Simulation summary

We ran DFT-PBE on a Cd-for-In substitution (next to 1 As and 3 P) in rhombohedral ordered InP0.5As0.5 in R3m (site fraction 1/14) and found that its length of lattice vector a is 4.278 Å and its average distance from the impurity site to the 4 nearest atoms is 2.618 Å. We ran DFT-PBE on a Cr-for-Fe substitution in tetragonal Fe2MnO4 in I4_1/amd (site fraction 1/8) and found that its length of lattice vector a is 5.982 Å, its c lattice constant is 8.430 Å, its average distance from the impurity site to the 6 nearest atoms is 2.013 Å and its change in cell volume per atom is 0.053 %. We ran HSE06@PBE on the (11-20) surface of Na2ClBr in R-3m (4.0 Å film) and found that its calculated minimum direct band gap is 5.331 eV. Experiment gives LiBeAs (P4/nmm) a volume of 14.57 Å³/atom (diffraction). When LiBeAs in P4/nmm is calculated with DFT-PBE, the average volume per atom is 14.6 Å^3/atom. Measurements on undoped SnTe (rock-salt, Fm-3m) find a band gap of 0.3 eV (0 K, direct). We ran DFT-r2SCAN on a Ge-for-Sn substitution in rock-salt SnTe in Fm-3m (site fraction 1/16) (remark: doubtful: the cells may differ in a second way, such as a distortion that only some of them made, so their differences needn't come from the stated change) and found that its calculated width of the largest electronic gap close to EF is 0.341 eV and its calculated energy gap between occupied and unoccupied states is 0.341 eV. When the (100) surface of VO2(B) in C2/m (5.7 Å film) is calculated with DFT-PBEsol, the magnetic moment per atom is 0.33 μB/atom. When trigonal HfSe6SnZr in P312 is calculated with PET-OMat-S+D3(BJ) (machine-learned potential), the G_Hill is 21.75 GPa, the VRH-averaged elastic modulus E is 54.80 GPa, the single-crystal elastic constant C11 is 97.74 GPa, the single-crystal elastic constant C12 is 34.63 GPa, the single-crystal elastic constant C13 is 15.32 GPa and the single-crystal elastic constant C33 is 46.58 GPa. When the neutral Bi vacancy in trigonal Bi2Mg2Yb in P-3m1 (biaxially strained by -1.2% in the (0001) plane, supercell of 30 atoms, pure-element chemical potentials) is calculated with DFT-PBE (remark: doubtful), the E_form is 2.64 eV. We ran DFT (LDA) on the (001) surface of MnP-type PtGe in Pnma (12.2 Å film) and found that its mean density of states in a window of roughly ±0.2 eV centred on EF is 0.363 states/eV per atom. When the (110) surface of Th3B2C3 in P2/m (13.0 Å film) is calculated with DFT-PBEsol, the mean nearest-neighbour distance is 2.021 Å, the slab thickness d between the centres of the outermost atoms is 11.02 Å and the closest atom–atom distance is 1.448 Å. When a tetragonal BaCuGaP2(100) slab in I-4m2 (slab thickness = 4.0 Å) is calculated with DFT-PBE, the ionisation energy is 3.84 eV. When a Fe-for-vanadium substitution (site 2 of 2) in monoclinic P2TaV in C2 (Fe doping level: 16.7%) is calculated with DFT-PBE (remark: doubtful: the moment doesn't fit the electron count, so bands are partly filled on this k-mesh), the total magnetic moment per cell is 2.605 Bohr magnetons and the max. atomic spin moment ms is 1.968 Bohr magnetons. When an In-for-Si substitution (site 2 of 2) in orthorhombic ordered Si0.5Ge0.5 in I2_12_12_1 (site fraction 1/16) is calculated with WC, the calculated energy gap between occupied and unoccupied states is 0.000 eV. When the neutral Si vacancy (next to 4 Co) in trigonal Co2NiSi6 in P-3m1 (36-atom supercell, referenced to the pure elements) is calculated with PET-OMat-S (machine-learned potential), the E_form is 2.15 eV. When a tetragonal BaGeMn(100) slab in P4/nmm (slab thickness = 7.9 Å) is calculated with DFT-PBE (remark: doubtful: this method may have relaxed the cell to another structure than the given one), the workfunction is 2.43 eV. We ran DFT-PBEsol on a rhombohedral AgCu(11-20) slab in R-3m (slab thickness = 5.5 Å) and found that its surface energy per unit area is 1.33 J/m². We ran r2SCAN+D3(BJ) on a sheet of CaH2O2 in P-3m1 (3 layers) and found that its ionisation energy is 5.09 eV. When a tetragonal CoFe2Pd(110) slab in P4/mmm (slab thickness = 5.8 Å) is calculated with DFT (LDA), the magnetic moment per atom is 1.98 μB/atom. When trigonal Al3BGa5N12Sc3 in P31m is calculated with PET-OMat-S (machine-learned potential), the average volume per atom is 11.6 Å^3/atom. When monoclinic C5GeSi4Sn2 in Cm is calculated with PBE+D3(BJ), the mean density of states in a window of roughly ±0.4 eV centred on EF is 0.063 states/eV per atom. We ran DFT-PBEsol on the (100) surface of W2Mo3 in C2/m (3.5 Å film) and found that its mean nearest-neighbour distance is 2.466 Å, its slab thickness d between the centres of the outermost atoms is 2.128 Å and its closest atom–atom distance is 2.413 Å. When Heusler AlRu2Ti is calculated with DFT-PBE, the mean density of states in a window of roughly ±0.2 eV centred on EF is 0.878 states/eV per atom and the mean Fermi velocity ⟨vF⟩ is 3.373 10⁵ m/s. We ran DFT (LDA) on a Bi-for-Ge substitution (4-fold site) in monoclinic C3Ge2Si7 in Cm (site fraction 1/6) (remark: doubtful: it includes the strain energy of another functional's geometry) and found that its ΔE_sub is 1.96 eV. We ran DFT-r2SCAN on a trigonal Hf2N2Se(10-11) slab in P-3m1 (slab thickness = 5.6 Å) and found that its surface energy per unit area is 2.14 J/m².